Task: estimate the the study of doping limits (r2SCAN, against HSE06's band edges) result for La3AlO6 [#36].
Answer: p-type doping limit relative to the valence band maximum 1.11 eV

Q: What does r2SCAN give for the (001) facet of Sr3CaSi2O8 [#15]?
A: The surface energy per unit area is 1.06 J/m^2.

Task: estimate the PBEsol result for the (011) facet of NdMg5Ni [#63] (spin-restricted).
Answer: work function 3.25 eV

Task: estimate the r2SCAN result for TmPtCuSi2 [#119].
Answer: average energy of a set of vacancies 1.67 eV

Task: estimate the r2SCAN+rVV10 result for Ag2CdSnTe4 [I-42m].
Answer: ΔHf -0.23 eV/atom

Task: estimate the r2SCAN result for Fe at infinite dilution in Ta5B6 [#65].
Answer: iron heat of solution 0.72 eV, Fe solution enthalpy at saturation 0.86 eV and misfit volume of Fe -3.6 Å3

Q: What does r2SCAN give for Hf3C2O [C2/m]?
A: The D_calc is 12.96 g cm⁻³, the energy above the lowest-energy combination of other phases is 43 meV per atom, the E_coh is 7.91 eV/atom and the density of states at the Fermi level is 0.24 per eV per atom.

In experiments on Mg0.25Zn0.75O (alloy, P63mc), the band gap is 3.83 eV (film, optical absorption).
Q: What does HSE06 give for ordered Mg0.25Zn0.75O [#26]?
A: The computed minimum direct band gap is 2.98 eV, the D_calc is 4.96 g cm⁻³ and the energy above the lowest-energy combination of other phases is 20 meV per atom.

Q: What does r2SCAN give for Sc2Ti4O9 [P-3c1]?
A: The average volume per atom is 10.8 Å^3/atom.

Experimentally, Cu2HgGeS4 (I-42m) has a density of 5.5339 g/cm³ (tetragonal, low-temperature modification, X-ray density).
Q: What does r2SCAN+rVV10 give for stannite-type Cu2HgGeS4?
A: The D_calc is 5.59 g cm⁻³, the energy above the lowest-energy combination of other phases is -1 meV per atom and the E_coh is 3.55 eV/atom.

Task: estimate the r2SCAN+U result for MgMn2SnO6 [#146].
Answer: net magnetization 0.80 μ_B/atom

Task: estimate the r2SCAN result for the (0001) facet of Ti2IrGa3 [#194] (remark: on the Ti side of (0001), next to Ti).
Answer: r²SCAN barrier height ΔE‡ for dissociating adsorbed H2 0.05 eV and energy of the H2 dissociation transition state with the r2SCAN functional -0.14 eV

Q: What does r2SCAN give for Y7Ag3 [P63mc]?
A: The largest atomic magnetic moment is 0.25 μB, the magnetic polarization J is 0.09 T and the absolute spin polarisation at the Fermi level is 19 %.

Task: estimate the r2SCAN result for the (0001) facet of CaHf3N4 [#194] (remark: on (0001), O nearest to Ca, H to N).
Answer: r²SCAN barrier height ΔE‡ for dissociating adsorbed H2O 0.87 eV and energy of the H2O dissociation transition state with the r2SCAN functional -0.304 eV

Task: estimate the r2SCAN result for the (332) surface of Ba4Pd3 [I-43d].
Answer: surface energy per unit area 0.52 J/m^2

Q: What does r2SCAN give for Zn2TeO5 [C2/c]?
A: The elongation of the equilibrium morphology is 1.146, the flatness of the crystal's equilibrium form is 1.08, the largest {hkl} Wulff area fraction is 23 %, the Wulff-averaged surface energy is 1.02 J/m^2, the formation energy at a particle size of 5 nm is -1.279 eV/atom and the degree of sphericity of the equilibrium crystal habit is 0.93.

Task: estimate the r2SCAN result for Tm3Mg3ZnGa2 [P-62m] (remark: 4f moments left out).
Answer: net magnetization 0.00 μ_B/atom

Q: What does r2SCAN give for Sc6Se2S3 [#12]?
A: The D_calc is 3.99 g cm⁻³, the energy above the lowest-energy combination of other phases is 54 meV per atom, the E_coh is 5.25 eV/atom and the density of states at the Fermi level is 0.46 per eV per atom.

Q: What does HSE06 give for LiPbI3 [#11]?
A: The computed minimum direct band gap is 3.42 eV.

Task: estimate the r2SCAN result for LiMg3Zn [#160].
Answer: average volume per atom 18.9 Å^3/atom

Q: What does r2SCAN with spin-orbit coupling give for Ag2InAlSe4 [I-4]?
A: The overall proportion of VBM spin polarization along one axis from r2SCAN is 50 %, the r2SCAN spin splitting at the conduction band minimum is 0.000 meV, the r2SCAN k-linear spin-splitting coefficient at the CBM is 0.05 eV Å, the Rashba-like share of the spin pattern at the bottom of the conduction band (r2SCAN meta-GGA) is 0.00 % and the valley splitting at the valence band maximum (r2SCAN) is 0.000 meV.

Q: What does HSE06 give for Rb2TeSe4 [#12]?
A: The computed minimum direct band gap is 1.79 eV and the computed SOC-corrected band gap is 1.63 eV.

Task: estimate the r2SCAN result for Sc2N [#166].
Answer: G 56 GPa and Young's modulus 143 GPa

Q: What does r2SCAN+U+rVV10 give for NiAsO3 [#162]?
A: The average volume per atom is 12.4 Å^3/atom.

Q: What does r2SCAN give for CdGa2Se2 [#166]?
A: The magnitude of the exchange splitting of the conduction band edge is 0.00 eV, the CB to CB+1 separation ΔE at the CBM k-point is 1.53 eV, the smallest separation ΔE_min to the next band for near-edge hole states is 2.85 eV, the lowest hole effective mass in any crystal direction is 0.44 m_0, the maximum eigenvalue of the hole effective-mass tensor is 3.00 m_0 and the abs(Ev↑ − Ev↓) is 0.00 eV.

Q: What does r2SCAN give for Mg16Nb31SbO96 [#1]?
A: The computed band gap Eg is 3.57 eV.

Q: What does HSE06 give for BiGaO4 [#65]?
A: The computed band gap Eg is 1.09 eV.

Task: estimate the PBEsol, with HSE06's band energies result for CdZnSi2As4 [#82] (carriers: holes).
Answer: ρ_acoustic/ρ_total for holes, to the nearest 5% 10 % and density of states effective mass m*d of holes from HSE06 bands 0.46 m_0

Task: estimate the r2SCAN result for the (01-12) facet of CuAu31S16 [#166] (remark: perhaps lowered by a distortion).
Answer: surface energy per unit area 0.63 J/m^2

Q: What does PET-MAD, on structures that it relaxed and DFT didn't give for the (0001) facet of Ta4AlC3 MAX phase (remark: on the Ta side of (0001), next to Ta)?
A: The MLIP activation barrier Ea for dissociation of adsorbed CO at MLIP-optimized geometries is 1.32 eV, the CO dissociation TS energy from a machine-learning potential on structures it optimized is -1.26 eV and the machine-learned force field (MLFF) energy of side-by-side CO dissociation products at MLFF-optimized geometries is -2.97 eV.

Task: estimate the RPBE result for the (100) facet of Gd3GaO [#221].
Answer: H adsorption energy (RPBE) -0.94 eV

Q: What does GW (G0W0@r2SCAN) give for half-Heusler ScPtSb [#216] (start: r²SCAN)?
A: The computed band gap Eg is 0.79 eV.